| formula | symmetry | system | method | remark | result | experimental value |
|---|---|---|---|---|---|---|
| TaCu | Pm-3m | - | HSE06 hybrid DFT | - | density of states within about 0.2 eV of the Fermi level 0.232 states/eV per atom; mean Fermi velocity 4.442 10⁵ m/s | - |
| MnCu$_{3}$Zn$_{4}$ | P4/mmm | - | MS1 | - | density of states within about 0.2 eV of the Fermi level 0.319 states/eV per atom; spin polarisation near the Fermi level -22.63 %; largest spin moment on one atom 2.951 μB | - |
| V$_{2}$PdCu | P4/mmm | +1.5% shear strain between [001] and [110] | DFT (PBEsol) | - | density of states within about 0.2 eV of the Fermi level 0.979 states/eV per atom; mean Fermi velocity 3.123 10⁵ m/s; energy relative to the unstrained cell 1.127 meV/atom; shear stress 1.858 GPa | - |
| zirconium ditelluride | P6$_{3}$mc | +2.4% uniaxial strain along [11-20] | DFT-LDA | - | density of states within about 0.2 eV of the Fermi level 0.336 states/eV per atom | - |
| In$_{3}$BN$_{2}$P$_{2}$ | P3m1 | -1.2% biaxial strain in the (0001) plane | HSE06 hybrid DFT | - | density of states within about 0.2 eV of the Fermi level 0.054 states/eV per atom | - |
| Ba$_{3}$Mg$_{3}$In$_{2}$Ga | P-62m | +1% biaxial strain in the (11-20) plane | DFT (PBEsol) | - | density of states within about 0.2 eV of the Fermi level 0.849 states/eV per atom; energy relative to the unstrained cell 0.859 meV/atom; mean in-plane stress, positive in tension 0.470 GPa | - |
| Pt2S2SeTe | Cm | - | MS-PBEl | - | density of states within about 0.2 eV of the Fermi level 0.181 states/eV per atom | - |
| Heusler TiCo$_{2}$Al | Fm-3m | +3% uniaxial strain along [001], other dimensions held | DFT-LDA | - | density of states within about 0.2 eV of the Fermi level 0.870 states/eV per atom; mean Fermi velocity 2.389 10⁵ m/s; spin polarisation near the Fermi level 7.75 %; largest spin moment on one atom 0.160 μB | unstrained TiCo2Al (Fm-3m): ordered moment = 0.35 μB (for Co) |
| NbW | Amm2 | -0.8% uniaxial strain along [001] | optB88-vdW | - | density of states within about 0.2 eV of the Fermi level 0.613 states/eV per atom | - |
| B4N3As | Amm2 | - | SCAN | - | density of states within about 0.2 eV of the Fermi level 0.013 states/eV per atom | - |
| ZrSeTe | P6$_{3}$mc | - | LDA (VWN) | - | density of states within about 0.2 eV of the Fermi level 0.258 states/eV per atom | - |
| Ti$_{2}$RuFeO$_{6}$ | Cm | - | BLYP | - | density of states within about 0.2 eV of the Fermi level 0.305 states/eV per atom; spin polarisation near the Fermi level -74.04 %; largest spin moment on one atom 3.584 μB | - |
| Fe$_{7}$Ga | I4/mmm | on the lattice of Fe7Sn | TASK | - | density of states within about 0.2 eV of the Fermi level 0.644 states/eV per atom; spin polarisation near the Fermi level -57.89 %; largest spin moment on one atom 2.916 μB | - |
| NiAu$_{2}$CuSn$_{2}$ | Immm | - | r2SCAN meta-GGA | - | density of states within about 0.2 eV of the Fermi level 0.413 states/eV per atom | - |
| VMo$_{2}$Se$_{4}$Te$_{2}$ | P3m1 | on the lattice of NbMo2Se4Te2 | r²SCAN+rVV10 | - | density of states within about 0.2 eV of the Fermi level 0.220 states/eV per atom; spin polarisation near the Fermi level 22.48 %; largest spin moment on one atom 1.225 μB | - |
| Ni$_{4}$In | Imma | - | HSE03 | - | density of states within about 0.2 eV of the Fermi level 0.397 states/eV per atom; spin polarisation near the Fermi level -32.33 %; largest spin moment on one atom 0.912 μB | - |
| Ni$_{3}$Te$_{4}$ | C2/m | at 4.5 GPa | mBEEF | - | density of states within about 0.2 eV of the Fermi level 0.535 states/eV per atom | - |
| Sc$_{2}$MnCuSi$_{4}$ | Amm2 | - | PBEsol+SOC | - | density of states within about 0.2 eV of the Fermi level 0.510 states/eV per atom; largest spin moment on one atom 1.494 μB; largest orbital moment on one atom, in size 0.022 μB | - |
| mercurous iodide | P6$_{3}$mc | at 0.5 GPa | r²SCAN+D4 | doubtful | density of states within about 0.2 eV of the Fermi level 0.397 states/eV per atom; mean Fermi velocity 3.492 10⁵ m/s | - |
| Ti$_{3}$NiS$_{6}$ | R-3 | +1.6% biaxial strain in the (0001) plane | BEEF-vdW | - | density of states within about 0.2 eV of the Fermi level 0.404 states/eV per atom; energy relative to the unstrained cell 4.125 meV/atom; mean in-plane stress, positive in tension 2.531 GPa | - |
| Ag5Si | Amm2 | +1% uniaxial strain along [100] | SOGGA | - | density of states within about 0.2 eV of the Fermi level 0.316 states/eV per atom | - |
| Hf$_{2}$Ti$_{4}$NiSb | Pm | -0.8% biaxial strain in the (100) plane | HSE06 hybrid DFT | - | density of states within about 0.2 eV of the Fermi level 0.625 states/eV per atom; energy relative to the unstrained cell 1.673 meV/atom; mean in-plane stress, positive in tension -2.000 GPa | - |
| MnPt2Co3 | C2/m | +0.75% uniaxial strain along [010] | r2SCAN meta-GGA | - | density of states within about 0.2 eV of the Fermi level 0.688 states/eV per atom; spin polarisation near the Fermi level -54.55 %; largest spin moment on one atom 3.814 μB | - |
| LaLiCu2Ni2 | P-3m1 | +1% biaxial strain in the (10-10) plane | N12 | - | density of states within about 0.2 eV of the Fermi level 0.493 states/eV per atom; energy relative to the unstrained cell 0.898 meV/atom; mean in-plane stress, positive in tension 0.959 GPa | - |